DFT results

With r2SCAN, we obtain for ThZrPt (space group F-43m) a maximum magnetic moment on an individual atom of 0.53 μB, a μ_0M_s of 0.00 T, an unsigned degree of spin polarisation at EF of 0.0 % and an energy gain of the FM state over the most stable alternative spin configuration of -13 meV per magnetic atom.

With r²SCAN+rVV10, we obtain for MnRb2Cl4 (space group I4/mmm) a maximum magnetic moment on an individual atom of 4.37 μB, a μ_0M_s of 0.00 T and an energy gain of the FM state over the most stable alternative spin configuration of -56 meV per magnetic atom. In experiments on it, the ordered moment is 4.4 μB (tetragonal, for Mn, 4.2 K).

Calculations on Y2CoIn8 (space group P4/mmm) with r2SCAN (remark: the magnetic order is undecided) yield a maximum magnetic moment on an individual atom of 0.53 μB, a μ_0M_s of 0.00 T, an unsigned degree of spin polarisation at EF of 0.0 % and an energy gain of the FM state over the most stable alternative spin configuration of -2 meV per magnetic atom.

With PBE, we obtain for Fe3GeTe2 (space group P63/mmc) a maximum magnetic moment on an individual atom of 2.45 μB, a μ_0M_s of 0.60 T, an unsigned degree of spin polarisation at EF of 30 % and an energy gain of the FM state over the most stable alternative spin configuration of 1 meV per magnetic atom. Measurements on it find an ordered moment of 1.625 μB (for Fe, saturation moment per Fe at 0 K) and a saturation moment per atom of 0.7391 μB (2 K, vibrating-sample magnetometry).

Calculations on Co2ThH6 (space group P6/mmm) with PBEsol (remark: the magnetic order is undecided) yield a maximum magnetic moment on an individual atom of 0.49 μB, a μ_0M_s of 0.17 T, an unsigned degree of spin polarisation at EF of 66 % and an energy gain of the FM state over the most stable alternative spin configuration of 2 meV per magnetic atom.

With r²SCAN+rVV10, we obtain for Cd4Mn2Ba3Sb6 (space group P-3m1) a maximum magnetic moment on an individual atom of 4.30 μB, a μ_0M_s of 0.00 T and an energy gain of the FM state over the most stable alternative spin configuration of -176 meV per magnetic atom.

Calculations on spinel Cr2ZnSe4 with r²SCAN+rVV10 yield a maximum magnetic moment on an individual atom of 2.90 μB, a μ_0M_s of 0.48 T and an energy gain of the FM state over the most stable alternative spin configuration of 8 meV per magnetic atom. Experimentally, it has an ordered moment of 3 μB (for Cr, 4.2 K) and a saturation moment per atom of 0.8571 μB (spinel, 2 K, magnetisation).

Calculations on NiBaH3 (space group Pm-3m) with r2SCAN yield a maximum magnetic moment on an individual atom of 0.49 μB, a μ_0M_s of 0.00 T, an unsigned degree of spin polarisation at EF of 0.0 % and an energy gain of the FM state over the most stable alternative spin configuration of -20 meV per magnetic atom.

With r2SCAN, we obtain for UB2C (space group R-3m) a maximum magnetic moment on an individual atom of 1.74 μB, an unsigned degree of spin polarisation at EF of 6 % and an energy gain of the FM state over the most stable alternative spin configuration of -35 meV per magnetic atom.

Calculations on Ti4Mo3Zn (space group P4mm) with r2SCAN (remark: the magnetic order is undecided) yield a maximum magnetic moment on an individual atom of 0.47 μB, a μ_0M_s of 0.11 T, an unsigned degree of spin polarisation at EF of 12 % and an energy gain of the FM state over the most stable alternative spin configuration of -0.1 meV per magnetic atom.

With r²SCAN+rVV10, we obtain for MnPS3 (space group C2/m) a maximum magnetic moment on an individual atom of 4.33 μB, a μ_0M_s of 0.00 T and an energy gain of the FM state over the most stable alternative spin configuration of -59 meV per magnetic atom. When it is measured, the ordered moment is 4.43 μB (monoclinic layered, antiferromagnetic, for Mn, neutron powder diffraction).

Calculations on Cu2Pd3MoH (space group Pmm2) with r2SCAN yield a maximum magnetic moment on an individual atom of 0.31 μB, a μ_0M_s of 0.00 T, an unsigned degree of spin polarisation at EF of 0.0 % and an energy gain of the FM state over the most stable alternative spin configuration of -5.3 meV per magnetic atom.

Calculations on CoNiF4 (space group Cmmm) with r²SCAN+U yield a maximum magnetic moment on an individual atom of 2.64 μB, a μ_0M_s of 0.17 T and an energy gain of the FM state over the most stable alternative spin configuration of -16 meV per magnetic atom.

With r2SCAN, we obtain for V2Ni3P3 (space group Amm2) a maximum magnetic moment on an individual atom of 0.99 μB, a μ_0M_s of 0.00 T, an unsigned degree of spin polarisation at EF of 0.0 % and an energy gain of the FM state over the most stable alternative spin configuration of -52 meV per magnetic atom.

With optB86b-vdW, we obtain for PtPdK2 (space group Pmma) (remark: the magnetic order is undecided) a maximum magnetic moment on an individual atom of 0.20 μB, a μ_0M_s of 0.02 T, an unsigned degree of spin polarisation at EF of 9 % and an energy gain of the FM state over the most stable alternative spin configuration of 3 meV per magnetic atom.

With r2SCAN, we obtain for NiAs-type MnSe a maximum magnetic moment on an individual atom of 4.33 μB, a μ_0M_s of 0.00 T and an energy gain of the FM state over the most stable alternative spin configuration of -179 meV per magnetic atom.